GaAlPtNiZr8 (#89), 1:1 superlattice | SevenNet-l3i5 (machine-learned potential) | ΔEf -0.4 eV per atom
ScTiCuAl3 (P-6m2), 2 + 2 superlattice | OFR2 | N(E) within ~0.4 eV of EF 0.574 states/eV per atom
ordered NdIn0.5Al0.5 (#123) | PBEsol+SOC | N(E) within ~0.4 eV of EF 3.161 states/eV per atom | largest on-site spin moment 3.121 μ_B | largest absolute orbital contribution to an atom's magnetic moment 2.350 μ_B
AlPd2Nb (#194) | MS-PBEl (remark: doubtful: it includes the strain energy of another functional's geometry) | ΔEf -0.6 eV per atom
zincblende HgSe (#216) | CHGNet 0.3.0 (machine-learned potential) | bulk modulus B 45 GPa; vs experimental value: bulk modulus = 48.3 GPa
Cu6PtNi (#107), 1:1 superlattice | DFT (PBEsol) | ΔEf -0.1 eV per atom
Al2Rb2AsP (#10), 1:1 superlattice | DFT (PBEsol) | conduction-band effective mass 0.39 m_0
AgMgP (#129) | DFT (r2SCAN) | ΔEf -0.3 eV per atom
CoNbTaTi (#216) | PET-OMat-S (machine-learned potential) | ΔEf -0.1 eV per atom
SrMg3Ag2 (P6/mmm) | DFT (r2SCAN) | cell volume per atom 24 Å³/atom
Zr2Hf2C (#99), 2:2 superlattice | DFT (PBEsol) | cell volume per atom 19 Å³/atom
fluorite-type Al2Pt (#225) | MS-B86bl | ΔEf -0.9 eV per atom; vs experimental value: formation enthalpy = -252 kJ/mol, or -0.8706 eV/atom (quoted from the de Boer and Pretorius compilations)
ordered La2Se1.5S1.5 (#6), 1:1 superlattice | GW (G₀W₀@r2SCAN) | calculated band gap 1.7 eV
BiAl6SbTe4 (#129), 2:2 superlattice | DFT (r2SCAN) | N(E) within ~0.4 eV of EF 0.324 states/eV per atom
Fe3CuSb4Te4 (Pm) | DFT (PBEsol) (remark: not the ground state) | N(E) within ~0.4 eV of EF 0.852 states/eV per atom | spin polarisation near the Fermi level -54.44 % | largest on-site spin moment 2.338 μ_B
Pt2FeCr (#25) | DFT (PBEsol) (remark: not the ground state; doubtful) | cell volume per atom 13 Å³/atom
CoIr2MgC (#123) | DFT (PBEsol) (remark: doubtful) | magnetization M 0.1 μB/atom
Al2AsP (P-6m2), 3 + 3 superlattice | DFT (PBEsol) | N(E) within ~0.4 eV of EF 0.188 states/eV per atom | VRH shear modulus G 44.49 GPa | E_Hill 116.3 GPa | ν (Hill average) 0.306 | vL (polycrystal) 6.375 km/s | polycrystalline shear wave velocity 3.367 km/s
Cd2MgCaBa2Sb2As2 (#8) | DFT (PBEsol) | ΔEf -0.8 eV per atom
Al2CuLiSe2S2 (#5), 1:1 superlattice | hybrid DFT (HSE06) | ΔEf -1.1 eV per atom
RhCrNb2 (#123) | DFT (PBEsol) | calculated band gap 0.0 eV
Ti3Al (Pmmn) | DFT (LDA) (remark: doubtful: it includes the strain energy of another functional's geometry) | ΔEf -0.3 eV per atom; vs experimental value: Ti3Al (P63/mmc): formation enthalpy = -100 kJ/mol
Pd3Ta (#59) | MS2 | N(E) within ~0.4 eV of EF 0.519 states/eV per atom
CoLaSr (#63) | BEEF-vdW | cell volume per atom 33 Å³/atom
Cr2Ru5Rh5 (Pmma), 2 + 2 superlattice | SevenNet-0 (machine-learned potential) (remark: doubtful: it relaxed to a cell whose proportions differ from the given one's by over 8%) | ΔEf 0.1 eV per atom
Al2SeS (Cmme), 2 + 2 superlattice | hybrid DFT (HSE06) | cell volume per atom 19 Å³/atom
CaYPd4Si2P2 (Pmn21), 2 + 2 superlattice | SevenNet-l3i5 (machine-learned potential) | ΔEf -0.9 eV per atom
Co2Ir2Rh (P4/n), 2 + 2 superlattice | DFT (r2SCAN) | cell volume per atom 13 Å³/atom
Ni2Co2Fe (#83), 1:1 superlattice | TASK | magnetization M 1.6 μB/atom
Sn2Au2Ca (#12) | hybrid DFT (HSE06) | calculated band gap 0.0 eV
TaVIr2 (P4/mmm), 1 + 1 superlattice | PET-OMat-S (machine-learned potential) | cell volume per atom 15 Å³/atom
InAgTe2 (#31) | r2SCAN+rVV10 | cell volume per atom 34 Å³/atom; vs experimental value: InAgTe2 (I-42d): volume = 33.02 Å³/atom (diffraction)